DFT results

* Nb₂Zr₂Sr₃O₁₂ (R3̄m): GGA-PBEsol calculated band gap 2.22 eV
* ZnMg₂O₃ (P2₁/m): GGA-PBEsol calculated band gap 3.03 eV
* Sn₅GeS₃Se₃, two-dimensional structure: HSE06 hybrid DFT (remark: doubtful: the step to a band edge, which was taken from another method's bands, may not hold here) calculated band gap 1.47 eV
* zinc-blende ZnSe (F4̄3m), (110) surface, 15.9 Å slab: HSE06@PBE calculated band gap 2.64 eV; vs observed: bulk ZnSe (F-43m): band gap 2.7 eV (bulk)
* wurtzite CdTe, (101̄0) surface, 12.1 Å slab: HSE06@PBE calculated band gap 1.83 eV; vs observed: CdTe (P63mc): band gap 1.47 eV (film, UV-Vis absorption)
* Bi₂Te₃ (R3̄m), two-dimensional structure, thickness of 3 layers: PBEsol0 calculated band gap 1.27 eV; vs observed: Bi2Te3 (rhombohedral tetradymite, R-3m): band gap 0.14 eV (film, 10 layers, 300 K, ARPES)
* SnCdSb₂ (R3m), (112̄0) surface, 7.1 Å slab: GGA-PBEsol calculated band gap 0.00 eV
* Al₂GaIn₂P₅ (Cm): GGA-PBE calculated band gap 1.46 eV
* AlGaN₂ (P3m1), (112̄0) surface, 9.5 Å slab: HSE06@PBE calculated band gap 3.48 eV
* zinc-blende InP (F4̄3m), (110) surface, 12.6 Å slab: PBE0@PBE calculated band gap 2.26 eV; vs observed: bulk InP (sphalerite, F-43m): band gap 1.35 eV (at Γ)
* Al₂In₂P₃As (Amm2): GGA-PBEsol calculated band gap 1.11 eV
* zinc-blende AlAs (F-43m): PBE+D3 calculated band gap 1.47 eV; vs observed: band gap 2.2 eV (zinc blende, 300 K)
* tetragonal ZrOS, (101) surface, 9.3 Å slab: PBE0 calculated band gap 2.97 eV
* HfO2 (Pca21): r2SCAN meta-GGA calculated band gap 4.82 eV; vs observed: HfO2 (phase not stated): band gap 5.9 eV
* SnSSe (C2/m), sheet, 2 layers: HSE06@PBE calculated band gap 1.54 eV; vs observed: SnSSe (alloy, P-3m1): band gap 1.59 eV (nanostructure, diffuse reflectance)
* CsCl-type CsBr, (110) surface, 6.0 Å slab: PBE+D3(BJ) calculated band gap 4.03 eV; vs observed: bulk CsBr (CsCl type, Pm-3m): band gap 7.3 eV (mostly low-temperature values)
* AlIn₄As₅ (Cm), (010) surface, 8.6 Å slab: GGA-PBEsol calculated band gap 0.93 eV
* BaCl₂, (110)-cut slab, ca. 10 Å thick, outermost barium exchanged for lead: PBEsol+D3(BJ) calculated band gap 3.49 eV
* GaInS₂, two-dimensional structure: LDA (VWN) calculated band gap 2.13 eV
* alpha-PbO2-type SnO₂ (Pbcn): GW (G0W0@PBE) calculated band gap 2.52 eV; vs observed: SnO2 (Pbcn): band gap 3.74 eV (film, optical transmission)
* Pd (Fm3̄m), (110) surface, 16.4 Å slab: r2SCAN meta-GGA calculated band gap 0.00 eV; vs observed: bulk Pd (Fm-3m): band gap 0 eV (a metal, no gap)
* ScGeSbTe₄ (F222): GGA-PBE calculated band gap 0.00 eV
* diamond cubic Si (Fd-3m), (111) surface, 15.8 Å film, hydrogen-capped: HSE06@PBE calculated band gap 1.50 eV; vs observed: bulk Si (Fd-3m): band gap 1.1 eV (bulk)
* Ag3Sn (Pmmn): PW91 calculated band gap 0.00 eV; vs observed: band gap 0 eV (a metal, no gap)
* Al₄P₂AsSb (Cm): HSE06@PBE calculated band gap 1.41 eV
* Cs2AgInCl6 double perovskite (Fm-3m): DFT-LDA calculated band gap 0.61 eV
* baddeleyite-type TaNO, (001) surface, 5.1 Å slab: GGA-PBE calculated band gap 1.82 eV; vs observed: bulk TaNO (P21/c): band gap 2.4 eV (powder, metal-loaded photocatalyst)
* In₂SeS (P3m1): HSE06@PBE calculated band gap 1.16 eV
* GaScN₂ (P3m1), (112̄0) surface, 6.8 Å slab: GGA-PBE calculated band gap 1.92 eV
* ilmenite-type NaNbO3 (R-3), (10-11) surface, 17.9 Å film: HSE06+D3(BJ) calculated band gap 5.35 eV; vs observed: bulk NaNbO3 (Pbcm): band gap 3.4 eV (approximate typical value)
* Sb₄Se₃Te₃ (C2/m), (010) surface, 8.3 Å slab: r2SCAN meta-GGA calculated band gap 1.03 eV; vs observed: bulk Sb2Se1.5Te1.5 (alloy): optical gap 0.09 eV (optical properties)
* AlGaIn₂N₄ (P3m1), (112̄0) surface, 6.7 Å slab: HSE06@PBE calculated band gap 1.89 eV